| compound | space group | case | observed | theory | remark | result |
|---|---|---|---|---|---|---|
| CuAu-ordered Ga2AsP | P-4m2 | (001) plane strained biaxially by +1% | - | DFT (PBE) | - | strain normal to the (001) plane -0.832 % |
| Mo9PtNiCu | P4mm | - | - | DFT (PBEsol) | - | volume 14.5 Å³ per atom |
| Pb3ZrTi2O9 | P4mm | - | - | DFT (PBE) | - | electron effective mass 0.99 electron masses |
| Sc4InN5 | I4/mmm | (001) plane strained biaxially by -0.75% | - | DFT (PBE) | doubtful: the gap is so narrow that the bands may be inverted | hole mass (harmonic mean over directions) 0.370 m_e |
| Pb2HfZrO6 | P4/mmm | - | - | DFT (PBEsol) | doubtful | electron effective mass 0.26 electron masses |
| MgTi2O5 (magnesium dititanate) | Cmcm | constrained to the MgZr2O5 lattice | unstrained MgTi2O5 (Cmcm): band gap = 3.6 eV (298 K) | DFT (PBEsol) | - | theoretical band gap 2.39 eV |
| cuprite copper(I) oxide | - | (111) plane strained biaxially by +2.4% | unstrained Cu2O (Pn-3m): volume = 12.96 Å³/atom (diffraction) | revPBE+D3 | - | volume 13.2 Å³ per atom |
| Cu2InGaO4 | P-6m2 | - | - | SevenNet-l3i5+D3(BJ) (machine-learned potential) | - | bulk modulus 149 GPa |
| Mg2GeSiN4 | Pc | - | - | PET-OMAD-S (machine-learned potential) | - | formation energy -1.00 eV per atom |
| YInN2 | P4/mmm | - | - | PW91 | doubtful | density of states within about 0.2 eV of the Fermi level 0.032 states/eV per atom |
| Hg3ZnS2Se2 | P3m1 | - | - | MACE-MPA-0 (machine-learned potential) | - | formation energy -0.28 eV per atom |
| NbV2WSi8 | Pmmm | P = 8 GPa | - | AM05 | - | density of states within about 0.4 eV of the Fermi level 0.329 states/eV per atom |
| CdHgSTe | P3m1 | (0001) plane strained biaxially by -0.8% | - | DFT (r2SCAN) | - | volume 30.3 Å³ per atom |
| Sc4In3N7 | R-3m | (0001) plane strained biaxially by -1% | - | DFT (PBE) | - | energy relative to the unstrained cell 3.449 meV/atom; mean in-plane stress, positive in tension -4.401 GPa |
| TiSi2C3 | P3m1 | - | - | HSEsol | - | theoretical band gap 1.52 eV |
| PbCdSnTe3 | Cm | uniaxially strained by +4.5% along [100] | - | DFT (r2SCAN) | - | theoretical band gap 0.00 eV |
| Ga4AsSb3 | Amm2 | Amm2 order with 42% unlike pairs | GaAs0.25Sb0.75 (alloy, F-43m): band gap = 0.68 eV (polycrystal, 300 K, optical) | DFT (r2SCAN) | - | theoretical band gap 0.00 eV |
| TiO2 | P42/nmc | - | TiO2 (anatase, I41/amd): smallest direct gap = 3.98 eV (experiment quoted from earlier work) | hybrid DFT (HSE06) | - | theoretical smallest direct gap 4.059 eV |
| WSeTe | P63mc | - | - | PBE0@PBE | - | theoretical band gap 1.72 eV |
| SnSi2O6 | C2 | +2.4% biaxial strain in the (100) plane, other dimensions held | - | DFT (PBEsol) | - | mean distance to the nearest neighbour 1.664 Å; shortest distance from O to its first shell of neighbours 1.628 Å; longest distance from O to its first shell of neighbours 1.636 Å |
| InGa2Al3P6 | Pm | (010) plane strained biaxially by +1% | - | DFT (PBEsol) | - | hole mass (harmonic mean over directions) 0.306 m_e; energy relative to the unstrained cell 2.118 meV/atom; mean in-plane stress, positive in tension 1.665 GPa |
| FeB (iron monoboride) | Pnma | (010) plane strained biaxially by +2% | unstrained FeB (beta-FeB type, Pnma): saturation moment per atom = 0.55 μB (4 K, magnetometry) | DFT (PBEsol) | - | magnetic moment 0.58 μB per atom |
| AlInC3N6 | R3c | on the lattice of InGaC3N6 | - | DFT (PBEsol) | - | electron effective mass 0.91 electron masses |
| Ta2NiS5 (tantalum nickel sulfide) | Cmcm | (010) plane strained biaxially by -0.5% | - | PET-OMAD-S+D3(BJ) (machine-learned potential) | - | energy relative to the unstrained cell 0.409 meV/atom; mean in-plane stress, positive in tension -0.773 GPa |